InSe, two-dimensional crystal, uniaxial ΔL/L_0 = +0.8% along the in-plane direction orthogonal to a shortest lattice vector by r2SCAN -> ionization potential 6.2 eV
quartz (SiO2) (P3221) by PBEsol -> c33 88.64 GPa, c44 52.48 GPa, longitudinal wave velocity of the polycrystalline aggregate 5.649 km/s, polycrystalline shear wave velocity 3.914 km/s, Debye temperature from elastic wave velocities 540.3 K; vs expt.: C33 = 105.75 GPa (α-quartz, single crystal, constant electric field), C44 = 58 GPa (α quartz, single crystal), longitudinal speed of sound = 6000 m/s (quartz, average over directions), transverse speed of sound = 4.09 km/s (295 K, Voigt-Reuss-Hill average of measured elastic constants), Debye temperature = 572 K (alpha-quartz, single crystal, 298 K, from elastic constants)
In2GaAlSe6 (R3) by PBEsol -> lattice constant a 6.654 Å, c lattice constant 18.05 Å, density 5.760 g/cm^3, average nearest-neighbor distance 2.573 Å, minimum distance from Ga to its nearest neighbors 2.560 Å, first-shell Ga bond distance (max.) 2.624 Å
LaCuS2 (P21/c), under an applied pressure of 8 GPa by PET-OMat-S+D3(BJ) (machine-learned potential) -> volume 18 Å3/atom; vs expt.: LaCuS2 (P21/c) at ambient pressure: volume = 20.86 Å³/atom (diffraction)